Calculated properties

PBEsol+DMFT gives Fe5BGe2 (space group I4/mcm) a largest lasting moment of a d shell in the paramagnet of 1.258 μB, a largest instantaneous moment of a d shell of 2.057 μB and a mass enhancement of the quasiparticles of 2.463.
PET-OMAD-S (machine-learned potential) predicts that Na2ZnSnSSe3 (space group Cm) has a shear modulus (Hill average) of 10.78 GPa, a Young's modulus (Hill average) of 29.13 GPa, a Poisson's ratio (Hill average) of 0.351, a longitudinal speed of sound in a polycrystal of 3.358 km/s, a transverse speed of sound in a polycrystal of 1.609 km/s and an elastic Debye temperature of 184.5 K.
PET-OMat-S (machine-learned potential) gives VRuCoCd (space group P4mm) a bulk modulus of 150 GPa.
HSEsol predicts that C28H24N2O4S4 (space group P-1) (at 1 GPa) has a calculated smallest direct gap of 1.813 eV.
MS-PBEl predicts that EuCo4As3 (space group P4/mmm) has a density of states within about 0.2 eV of the Fermi level of 0.550 states/eV per atom, a spin polarisation near the Fermi level of 25.45 % and a largest spin moment on one atom of 6.541 μB.
r2SCAN+SOC predicts that LuAgMo2O8 (space group P-3m1) (at 5 GPa) has a mean electron mass of 1.97 electron masses.
HSE06 predicts that PtAuSn6 (space group R-3) has a bulk modulus of 66 GPa.
r2SCAN+D3(BJ) predicts that C5H8Cl8Ta2O5 (space group P21/c) has a bulk modulus of 10 GPa.
PET-OMat-S (machine-learned potential) predicts that LaMn2GeSi (space group I4mm) (+1% biaxial strain in the (001) plane) has a volume of 17.7 Å³ per atom.
PBEsol predicts that fergusonite lanthanum niobate (space group C2/c) (remark: doubtful: the cell's symmetry or starting geometry may have kept it from a lower structure) has a mean distance from the La site to its 8 nearest neighbours of 2.485 Å.
rVV10 gives C17H15NO4 (space group P1) (remark: doubtful: the cell isn't fully relaxed) a volume of 9.2 Å³ per atom. In the lab, it shows a volume of 10.02 Å³/atom (293 K, diffraction).
rVV10 gives WSSe (space group R3m) a shear modulus (Hill average) of 35.15 GPa, a Young's modulus (Hill average) of 87.01 GPa, an elastic constant C11 of 200.3 GPa, an elastic constant C12 of 45.19 GPa and an elastic constant C13 of 16.03 GPa.